Si2CGe (Pmn21), (100) surface, 8.4 Å film | GGA-PBE | electron affinity (EA) 4.54 eV
ordered Ga2Se1.5Te1.5 (Cm) | PBE+D3(BJ) | unit-cell parameter a 15.34 Å | unit-cell parameter b 3.831 Å | cell length c 8.362 Å | ρ 6.112 g/cm3 | average distance from each atom to its closest neighbor 2.629 Å | conventional unit cell angle β 96.35 °
ordered In0.5Ga0.5Sb0.5As0.5 (P3m1), Se_{Sb}, 25% Se doping | GGA-PBEsol | density of electronic states g(E) within roughly 0.4 eV on either side of the Fermi level 0.201 states/eV per atom
(001) rock-salt yttrium monosulfide surface, d_slab = 11.1 Å | GGA-PBE | work function 2.45 eV
(001) BaSiN2 surface (Cmce), d_slab = 3.8 Å | GGA-PBE | IP 2.73 eV
ordered Cd0.75Hg0.25Se (R3m), Se_{Hg}⁰, 32-atom supercell, elemental reference states | PBEsol+D3(BJ) (remark: doubtful: it includes the strain energy of another functional's geometry) | formation energy E_f 1.73 eV
NiFe (Fmmm) | r²SCAN | density of electronic states g(E) within roughly 0.4 eV on either side of the Fermi level 0.722 states/eV per atom | DOS spin polarization near EF -62.99 % | largest on-site spin moment 2.929 μB [expt.: Fe0.5Ni0.5 (alloy, Fm-3m): ordered moment = 2.54 μB (single crystal, for Fe, 300 K, disordered, neutron scattering)]
BaMgSe2 (R-3m), P_{Se}, on 1 of 14 sublattice sites | PET-OMat-S (machine-learned potential) | substitution energy 2.47 eV
ordered Hf0.5Zr0.5S2 (P2/m), Cl_{S} (next to 1 Hf and 2 Zr), (100) biaxial strain ε = +2% ({0001} in hexagonal indices), substitution fraction 1/16 | vdW-DF-cx (remark: doubtful: it includes the strain energy of another functional's geometry) | substitution energy -0.25 eV
TiNiSi2 (P4/mmm), V_{Ni}⁰, 32-atom simulation cell | r²SCAN | density of electronic states g(E) within roughly 0.4 eV on either side of the Fermi level 0.436 states/eV per atom
ordered Mg0.5Zn0.5O (P3m1) | PBE0@PBE | theoretical Eg 4.34 eV [expt.: Mg0.5Zn0.5O (alloy, P63mc): band gap = 4.5 eV (film)]
CoRu (R-3m), (11-20) surface, 6.4 Å film | GGA-PBEsol | average distance from each atom to its closest neighbor 2.450 Å | geometric slab thickness excluding atomic radii 4.981 Å | minimum interatomic distance 2.398 Å
ordered SrHf0.5Zr0.5S2O (C2/m) | LDA | ρ 5.238 g/cm3 | average distance from each atom to its closest neighbor 2.347 Å | unit-cell parameter a 7.907 Å | unit-cell parameter b 9.994 Å | cell length c 6.257 Å | conventional unit cell angle β 129.1 °
silica, (110)-cut slab, around 11 Å in thickness | LDA | IP 8.43 eV
Cd3SeS2 (Cmc21) | Stillinger-Weber (force field) | mean atomic volume 25.8 Å³/atom
(11-20) CuGaAsBr surface (R3m), d_slab = 6.1 Å | GGA-PBE | theoretical Eg 1.02 eV